compound & symmetry & system & functional & result & observed \\
\hline
In₂ZrCl₆ & #164 & - & DD-RSH-CAM & calculated lowest direct band-gap energy E_dir 4.545 eV & - \\
CdGaAsSe & #160 & lattice fixed to that of CdGaSbSe & M06-SX & calculated lowest direct band-gap energy E_dir 0.289 eV & - \\
LiAgNaTaTe4 & P222 & - & HSE06 & calculated lowest direct band-gap energy E_dir 2.300 eV & - \\
Sr₂AsI & #166 & - & HSE06 & calculated lowest direct band-gap energy E_dir 2.362 eV; mh* (harmonic average over directions) 0.659 m_0; modulus of rigidity (Hill average) 17.22 GPa; Hill Young's modulus EH 42.79 GPa; C11 57.81 GPa; C12 16.18 GPa & - \\
urea phase IV (CH₄N₂O) & - & at 2 GPa & r2SCAN+D3(BJ) & calculated lowest direct band-gap energy E_dir 6.086 eV & - \\
Pb₂SnS₃ & #59 & (001) biaxial strain, ε = -1% & sX-LDA & calculated lowest direct band-gap energy E_dir 0.846 eV & - \\
BaPbZn₂O₂S₂ & #156 & - & rev-vdW-DF2 & calculated lowest direct band-gap energy E_dir 2.245 eV & - \\
Sc₆YInAl₄N₁₂ & #8 & - & GW (G0W0 from r2SCAN) & calculated lowest direct band-gap energy E_dir 3.599 eV & - \\
Sr4Hf3O10 & I4/mmm & at 10 GPa & TASK & calculated lowest direct band-gap energy E_dir 5.309 eV & - \\
Ga₃AlTeSe₃ & #156 & +1.5% equibiaxial strain in (0001), other strain components zero & r2SCANh & calculated lowest direct band-gap energy E_dir 1.207 eV & - \\
Ca₃MgZn₂N₂As₂ & #6 & lattice fixed to that of Ca₃CdZn₂N₂As₂ & HSE06 & calculated lowest direct band-gap energy E_dir 1.213 eV; median energy of optical excitations 4.761 eV & - \\
C₄Si & #160 & uniaxial strain ∥ [0001]: +2.4%, transverse dimensions constant & mBJ & calculated lowest direct band-gap energy E_dir 3.928 eV & - \\
C2Cl2FNS & P212121 & +1.2% biaxial strain in the (001) plane & HSEsol & calculated lowest direct band-gap energy E_dir 5.175 eV & - \\
Ba₃Mg₂Cu₂Bi₄ & #164 & - & r²SCAN & calculated lowest direct band-gap energy E_dir 0.174 eV & - \\
ScTaO₄ & #65 & - & GW (G0W0 from LDA) & calculated lowest direct band-gap energy E_dir 4.300 eV & - \\
C4H16Cl6N2Pt & Immm & -0.8% uniaxial strain along [100] & B3LYP & calculated lowest direct band-gap energy E_dir 3.937 eV & - \\
BaAl2O4 & P6322 & +2.4% biaxial strain in the (0001) plane, other dimensions held & mBJ & calculated lowest direct band-gap energy E_dir 6.274 eV & unstrained BaAl2O4 (P63): band gap = 5.8 eV (approximate) \\
BaSiOSe₂ & #19 & - & vdW-DF-cx & calculated lowest direct band-gap energy E_dir 3.405 eV & - \\
Ag₃PS₄ & #121 & - & HSE12s & calculated lowest direct band-gap energy E_dir 2.689 eV & Ag3PS4 (Pmn21): band gap = 2.43 eV (powder, diffuse reflectance) \\
SnPbGe₄Si₁₀ & #38 & (010) biaxial strain, ε = -0.75% & HSE06 & calculated lowest direct band-gap energy E_dir 0.926 eV & - \\
AgBi₃S₅ & #12 & (100) biaxial strain, ε = +1.5% & r²SCAN & calculated lowest direct band-gap energy E_dir 0.742 eV & unstrained AgBi3S5 (C2/m): band gap = 0.6 eV (polycrystal, 295 K, diffuse reflectance absorption edge) \\
Pb₂SnSiP₄ & #82 & - & sX-LDA & calculated lowest direct band-gap energy E_dir 0.541 eV & - \\
Rb₂PbGe₂Te₄ & #12 & - & HSE06 & calculated lowest direct band-gap energy E_dir 1.362 eV & - \\
In₂GaAl₂N₅ & #119 & - & HSE06 & calculated lowest direct band-gap energy E_dir 2.092 eV & - \\